Q: What does PBEsol give for MgPtAl5 (space group P4/mmm)?
A: The min. optical phonon freq. at Γ (imag. as negative) is 126.7 cm^-1.

Q: What does r2SCAN give for Mn3Mg2STe4 (space group R3m) (remark: not the ground state)?
A: The min. optical phonon freq. at Γ (imag. as negative) is 25.56 cm^-1.

Q: What does PBEsol give for Ta2HfMoP4 (space group P3m1)?
A: The electronic density of states near the Fermi level (within about 0.2 eV) is 0.268 states/eV per atom, the Hill-averaged shear modulus G_H is 126.4 GPa, the Hill-averaged Young's modulus is 313.1 GPa, the elastic tensor component C11 is 295.4 GPa, the elastic tensor component C12 is 108.8 GPa and the elastic tensor component C13 is 154.5 GPa.

Task: estimate the HSE06 result for TaFePtPd (space group I-4m2).
Answer: volume per atom 14.9 A^3/atom

Task: estimate the sX-LDA result for Mo3IrAgAl3 (space group P3m1).
Answer: theoretical E_gap 0.00 eV

Task: estimate the r2SCAN+D4 result for BaAlBO3F2 (space group P6_3/m).
Answer: enthalpy of formation -3.48 eV per atom

Task: estimate the r2SCAN+D3(BJ) result for Ga3Al3TeSe2S3 (space group P31m).
Answer: ρ 3.833 g/cm³, average nearest-neighbour interatomic distance 2.405 Å, unit-cell parameter a 6.449 Å, cell parameter along the c axis 8.081 Å, average bond length from Te to its 3 closest atoms 2.613 Å and average bond length from Se to its 3 closest atoms 2.434 Å

Measurements on GaN (P63mc) find a band gap of 3.5 eV (wurtzite).
Task: estimate the DD-r2SCANH result for hexagonal GaN.
Answer: theoretical direct gap E_g,dir 3.703 eV

Q: What does r2SCAN+D3(BJ)-ATM give for Zn2As3Br (space group C2/c)?
A: The enthalpy of formation is -0.43 eV per atom.

Task: estimate the r2SCAN+D4 result for CsK2TlCl4 (space group P2/m).
Answer: enthalpy of formation -1.99 eV per atom

Task: estimate the LDA result for ordered InSe0.25S0.75 (space group Cm).
Answer: volume per atom 26.1 A^3/atom

Task: estimate the PET-OMat-S (machine-learned potential) result for RhAg4 (space group I4/m) (+2.4% uniaxial strain along [001]).
Answer: volume per atom 17.0 A^3/atom

Task: estimate the r2SCAN result for chalcopyrite CuBSe2 (-4.5% uniaxial strain along [001]).
Answer: unit-cell parameter a 5.377 Å, cell parameter along the c axis 9.235 Å, ρ 5.779 g/cm³, average nearest-neighbour interatomic distance 2.155 Å, distance from copper to the closest atom in its first coordination shell 2.391 Å and longest Cu bond length in the first coordination shell 2.391 Å

Task: estimate the PET-MAD-S 1.6 (machine-learned potential) result for YSc2InN4 (space group P4/mmm).
Answer: volume per atom 12.6 A^3/atom

When unstrained HgS (P3221) is measured, the band gap is 2.0 eV.
Q: What does DD-r2SCANH give for cinnabar (HgS) (space group P3_221) (+1% biaxial strain in the (0001) plane)?
A: The theoretical direct gap E_g,dir is 2.480 eV.

Q: What does LDA give for ordered LiMg0.5Cd0.5 (space group Fm-3m) (on the lattice of Li2MgIn)?
A: The electronic density of states near the Fermi level (within about 0.2 eV) is 0.344 states/eV per atom and the average band velocity magnitude at E_F is 9.783 10⁵ m/s.

Q: What does LDA give for Sn2Ge2Se3Te (space group Pm) (remark: doubtful: it includes the strain energy of another functional's geometry)?
A: The enthalpy of formation is -0.22 eV per atom.

Task: estimate the MACE-MPA-0 (machine-learned potential) result for NbRuIrCo (space group Pmmm) (+1.6% biaxial strain in the (001) plane, other dimensions held).
Answer: strain energy per atom 13.72 meV/atom and mean biaxial stress (tension positive) 9.277 GPa

Q: What does HSE06 give for AlB3Sb2As2 (space group Cm)?
A: The theoretical E_gap is 0.33 eV.

Q: What does SevenNet-0 (machine-learned potential) give for Lu2C3N6 (space group C2/m)?
A: The enthalpy of formation is -0.89 eV per atom.

Q: What does r2SCAN+D3(BJ)-ATM give for Rb4HCl3 (space group Cmmm) (at 6 GPa)?
A: The theoretical direct gap E_g,dir is 4.580 eV.

Task: estimate the r2SCAN+rVV10 result for InHfZn (space group I4mm).
Answer: electronic density of states near the Fermi level (within about 0.2 eV) 0.463 states/eV per atom, average band velocity magnitude at E_F 5.786 10⁵ m/s, ħω_p (directional average) 5.110 eV, intraband plasma frequency ω_p (E ∥ ab) 5.802 eV, intraband plasma energy for polarisation parallel to the c axis 3.319 eV and direction-averaged ρλ 12.94 10⁻¹⁶ Ω m²

Task: estimate the LAK result for BaMgAl3 (space group I-4m2).
Answer: electronic density of states near the Fermi level (within about 0.2 eV) 0.331 states/eV per atom

As measured, unstrained MgSe (phase not stated) has a refractive index of 2.44 (at 589 nm). As measured, unstrained MgSe (rock-salt, Fm-3m) has an electronic permittivity of 5.95.
Q: What does r2SCAN give for MgSe (space group R3m) (+3% uniaxial strain along [1-100], other dimensions held)?
A: The min. optical phonon freq. at Γ (imag. as negative) is 54.21 cm^-1, the average electronic part of the relative permittivity is 4.238 and the static refractive index n(0) averaged over directions is 2.059.